DFT results

Calculations on SnSrBa (space group F-43m) with PET-OMAD-S (machine-learned potential) yield an average volume per atom of 44 A^3/atom.
With PBEsol, we obtain for Ti2S (space group P-3m1) an average volume per atom of 16 A^3/atom. Experiment gives Ti2S (Pnnm) a volume of 14.72 Å³/atom (diffraction).
With N12, we obtain for HgCuAgGeSe4 (space group I-4) ((100) in-plane biaxial strain of -0.5%) an average volume per atom of 25 A^3/atom.
With r2SCAN, we obtain for CuPt6Sb (space group Fm-3m) an average volume per atom of 15 A^3/atom.
Calculations on PdNiSn4 (space group R-3m) with PBEsol yield an average volume per atom of 21 A^3/atom.
Calculations on ZnBeSi2Sb3P (space group P1) with r2SCAN yield an average volume per atom of 24 A^3/atom.
With SevenNet-l3i5 (machine-learned potential), we obtain for Zn2BeMgO4 (space group I-42m) an average volume per atom of 11 A^3/atom.
With r2SCAN, we obtain for AgTi5 (space group Cmmm) an average volume per atom of 17 A^3/atom.
With TM, we obtain for TiZrBa2O6 (space group Fm-3m) an average volume per atom of 14 A^3/atom.
Calculations on ZnGe2O5 (space group C2/c) with HSE06 yield an average volume per atom of 11 A^3/atom.
Calculations on Ti4Ta4SiGe3 (space group Amm2) (-2.4% biaxial strain in the (100) plane) with r2SCAN yield an average volume per atom of 16 A^3/atom.
With HSE06, we obtain for Bi2Ga2AlSb5 (space group R3m) an average volume per atom of 34 A^3/atom.
Calculations on Ag2PdCa3 (space group P4/mmm) with TM yield an average volume per atom of 23 A^3/atom.
With r2SCAN, we obtain for HgZn2AsI3 (space group Pm) an average volume per atom of 35 A^3/atom.
With SevenNet-l3i5 (machine-learned potential), we obtain for Sc4GaN5 (space group I4/m) an average volume per atom of 11 A^3/atom.
Calculations on Mg5OSe4 (space group Immm) with r2SCAN yield an average volume per atom of 18 A^3/atom.
Calculations on MgCa2N2 (space group C2/m) ((001) in-plane biaxial strain of -1%) with r2SCAN+D3(BJ)-ATM yield an average volume per atom of 17 A^3/atom.
Calculations on Ta2Si3C5 (space group P3m1) with PBEsol yield an average volume per atom of 12 A^3/atom.
Calculations on AlGaN2 (space group R3m) with r2SCAN yield an average volume per atom of 11 A^3/atom.
Calculations on In4PN3 (space group P-43m) with PET-OMat-S (machine-learned potential) yield an average volume per atom of 18 A^3/atom.
With r2SCAN, we obtain for Ir5Ru (space group Cmmm) ((001) in-plane biaxial strain of +1%) an average volume per atom of 14 A^3/atom.
With MS0, we obtain for ZrRuRhGa (space group F-43m) an average volume per atom of 15 A^3/atom.
With r2SCAN, we obtain for HfWSi (space group P4/nmm) an average volume per atom of 17 A^3/atom.
With PET-OMAD-S (machine-learned potential), we obtain for Al4PAs2Sb (space group R3m) (pressurized to 1.5 GPa) an average volume per atom of 23 A^3/atom.
With PET-OMAD-S (machine-learned potential), we obtain for ZnAu7 (space group Fm-3m) an average volume per atom of 17 A^3/atom.
With WC, we obtain for AlZnMgCa (space group F-43m) (pressurized to 1.5 GPa) an average volume per atom of 20 A^3/atom.
With r2SCAN+SOC, we obtain for Sb3Se2 (space group R-3m) ((0001) in-plane biaxial strain of -2.4%) an average volume per atom of 28 A^3/atom.
Calculations on InCu2 (space group Fd-3m) with LDA yield an average volume per atom of 14 A^3/atom.
Calculations on GaBa2Te4 (space group P21/m) with PBEsol yield an average volume per atom of 35 A^3/atom.
With SOGGA, we obtain for Ta2NiIrPt2Zn2 (space group C222) (-1.6% biaxial strain in the (001) plane) an average volume per atom of 14 A^3/atom.
With PET-OMat-S (machine-learned potential), we obtain for TaCuIr2 (space group Fm-3m) an average volume per atom of 15 A^3/atom.
Calculations on CrRbS2 (space group R3m) with PBEsol yield an average volume per atom of 21 A^3/atom.